Calculated properties

When ordered In0.8Ga0.2As (No. 44) is calculated with SevenNet-l3i5 (machine-learned potential), the volume is 28.4 Å³/atom.
When Cu3AsS4 (No. 215) (+2% (111) biaxial strain) is calculated with DFT-HSE06, the volume is 18.9 Å³/atom. Measurements on unstrained Cu3AsS4 (Pmn21) find a volume of 18.37 Å³/atom (diffraction).
We ran DFT-HSE06 on CdZnGe2Bi4 (No. 82) (-1.5% (001) biaxial strain) and found that its volume is 32.8 Å³/atom.
We ran DFT-PBEsol on ordered CrSn0.5Ge1.5 (No. 38) (remark: doubtful: it relaxed to a cell whose proportions differ from the given one's by over 8%) and found that its volume is 14.7 Å³/atom.
We ran DFT-r2SCAN on Al2O3 (No. 160) (+2.4% (10-10) biaxial strain) and found that its volume is 9.3 Å³/atom. Experiment gives unstrained Al2O3 (R-3c) a volume of 8.50 Å³/atom (diffraction).
When In7As2Sb5 (R3m) is calculated with PET-MAD-S 1.6 (machine-learned potential), the volume is 33.0 Å³/atom.
We ran DFT-HSE06 on NiCo2Sn2 (P3m1) and found that its volume is 15.0 Å³/atom.
When PdSrF6 (No. 225) (+2% (001) biaxial strain) is calculated with DFT-r2SCAN, the volume is 20.6 Å³/atom.